r2SCAN+rVV10 with HSE06 band edges predicts that a MAX-phase Zr$_{2}$InN (0001)/cubic indium phosphide (111)B stack, lattice match 2 (remark: this method failed a lab check: a barrier's change between two metals on one substrate) has an electron barrier of 0.249 eV and a hole barrier of 1.13 eV. r2SCAN+rVV10 with HSE06 band edges gives Pnma CaSnO3(010) on Fd-3m Si(110) a valence offset (film less substrate) of -2.97 eV and a conduction offset (film less substrate) of 0.125 eV. r2SCAN+rVV10 gives the hexagonal zirconium (10$\bar{1}$1)/calcium ferrite-type strontium indate (100) interface a shortest distance across of 2.04 Å and an interface dipole of 0.331 eV. r2SCAN+rVV10 gives the orthorhombic barium bromide (100)/cubic indium phosphide (110) interface a work of separation of 0.393 J/m², a shortest distance across of 2.73 Å and an interface dipole of -0.110 eV. r2SCAN+rVV10 predicts that the 2D heterostructure lanthanum oxybromide/molybdenum disulfide has a binding energy of 13.0 meV/Å², a spacing of 3.42 Å and an interface dipole of -0.0904 eV. r2SCAN+rVV10 gives the hexagonal tungsten mononitride (10$\bar{1}$0)/rhombohedral cadmium cyanamide (11$\bar{2}$0) interface, lattice match 3 a shortest distance across of 2.25 Å and an interface dipole of 1.53 eV. r2SCAN+rVV10 gives Fd-3m C(111) on P-3m1 Mg3Sb2(10-11) a shortest distance across of 2.16 Å. r2SCAN+rVV10 with HSE06 band edges predicts that Pt(111) on ZrO2(111) (baddeleyite structure) has an electron barrier of 2.12 eV. Measurements on GeLiSe2 (P-1) find a band gap of 2.08 eV (UV-visible-NIR diffuse reflectance). HSE gives GeLiSe$_{2}$ in P$\bar{1}$, #2 a computed band gap of 2.06 eV. r2SCAN+rVV10 gives R-3m PtCoO2(0001) on Fm-3m TaC(100), fit 2 a work of separation of 4.59 J/m², a shortest distance across of 2.14 Å and a contact potential of 1.78 eV. r2SCAN+rVV10 with HSE06 band edges gives cubic potassium hexachlorostannate (100) deposited on rhombohedral alumina (01$\bar{1}$2) a valence offset (film less substrate) of -1.66 eV and a conduction offset (film less substrate) of -6.16 eV. r2SCAN+rVV10 predicts that the tetragonal iron platinum (100)/trigonal tellurium (10$\bar{1}$0) interface has a shortest distance across of 2.62 Å and an interface dipole of 0.155 eV.